Calculated properties

## AgC2Sb (P1)
r2SCAN+rVV10 results
volume per atom: 16.7 A^3/atom

## hafnium dioxide (Pbcn), spin-restricted
r2SCAN+rVV10 results
volume per atom: 12.1 A^3/atom
lab value: HfO2 (P21/c): volume 11.53 Å³/atom (diffraction)

## Cu2HgSn2O4 (Pmn21)
r2SCAN+rVV10 results
volume per atom: 13.5 A^3/atom

## Nb11B2N5 (Pmn21)
DFT-PBEsol results
volume per atom: 12.5 A^3/atom

## Sr3MgGeP4 (P21/c)
DFT (r2SCAN) results
volume per atom: 26.0 A^3/atom

## CaCuNiTe3 (P3)
DFT (r2SCAN) results
volume per atom: 25.8 A^3/atom

## YMgRh3Zn (R3m)
DFT (r2SCAN) results
volume per atom: 16.7 A^3/atom

## EuHfF7 (P21)
DFT (r2SCAN) results
volume per atom: 15.9 A^3/atom

## Rb2GeO2S (C2/c)
r2SCAN+rVV10 results
volume per atom: 19.8 A^3/atom

## TiV5Ga2 (P-4m2)
DFT-PBEsol results
volume per atom: 13.6 A^3/atom

## CoPt2IrTe6 (Pmn21)
r2SCAN+rVV10 results
volume per atom: 22.8 A^3/atom

## Co8Sn (I4/mmm)
DFT (r2SCAN) results
volume per atom: 11.8 A^3/atom

## ZnBe2Se3 (P61)
r2SCAN+rVV10 results
volume per atom: 18.7 A^3/atom

## TiVMn4Al2 (P4/mmm)
DFT (r2SCAN) results
volume per atom: 14.0 A^3/atom

## Bi4As2S3 (Pnma)
r2SCAN+rVV10 results
volume per atom: 27.8 A^3/atom

## PdAs2 (Pa-3)
DFT (r2SCAN) results
volume per atom: 18.3 A^3/atom
lab value: volume 17.81 Å³/atom (diffraction)

## Lu12VMo4ReFe18 (P-3m1)
DFT (r2SCAN) results
volume per atom: 16.4 A^3/atom

## Co2NiCu3As3 (C2/m)
r2SCAN+rVV10 results
volume per atom: 12.7 A^3/atom

## ZrWO5 (P21/c)
r2SCAN+rVV10 results
volume per atom: 12.1 A^3/atom

## La3RuIn (Pnma)
DFT (r2SCAN) results
volume per atom: 32.3 A^3/atom

## NiCoMoS4 (P4122)
r2SCAN+rVV10 results
volume per atom: 15.4 A^3/atom

## Sn2(PO4)F (P21/c)
r2SCAN+rVV10 results
volume per atom: 15.8 A^3/atom

## YCrNbO7 (P-1)
r2SCAN+rVV10 results
volume per atom: 12.6 A^3/atom

## strontium zirconium oxide (R-3)
DFT (r2SCAN) results
volume per atom: 15.0 A^3/atom
lab value: SrZrO3 (Pnma): volume 13.79 Å³/atom (diffraction)